Simulation summary

When α-SnSe (Pnma) (+1.5% uniaxial strain along [010]) is calculated with GW (G0W0@PBE), the computed direct gap E$_g$,dir is 0.968 eV. When unstrained SnSe (orthorhombic (GeS-type, Pnma)) is measured, the smallest direct gap is 1.07 eV (single crystal, 20 K, photoreflectance).
We ran LAK on ZrSe$_2$ (P$\bar{3}$m1) (uniaxial strain ∥ [1$\bar{1}$00]: -1%) and found that its computed direct gap E$_g$,dir is 1.304 eV. As measured, unstrained ZrSe2 (P-3m1) has a smallest direct gap of 1.61 eV.
When CuGaO2 (R3m) (at 6 GPa) is calculated with DFT-PBE, the atomic volume is 11.9 Å3/atom. Measurements on CuGaO2 (R-3m) at ambient pressure find a volume of 11.32 Å³/atom (diffraction).
We ran DFT (LDA) on Zn2SSe (P3m1) (at 2 GPa) (remark: without LO-TO splitting) and found that its top zone-centre optical mode is 371 cm⁻¹.
When ordered In$_{0.25}$Ga$_{0.5}$Al$_{0.25}$As (Cm) is calculated with DFT-PBEsol, the E$_{form}$ is -0.29 eV/atom.
When NaVO$_2$ (R$\bar{3}$m) is calculated with DFT (LDA) (remark: not the ground state), the computed band gap is 0.00 eV.
When RuCoPtNi (Pmm2) is calculated with PET-OMat-S (machine-learned potential), the E$_{form}$ is 0.05 eV/atom.
We ran DFT-PBE on NiCuSe$_2$S$_2$ (P2/m) (uniaxial strain ∥ [001]: +1%) and found that its mean density of states in a window of roughly ±0.2 eV centred on E$_F$ is 0.579 states/eV per atom.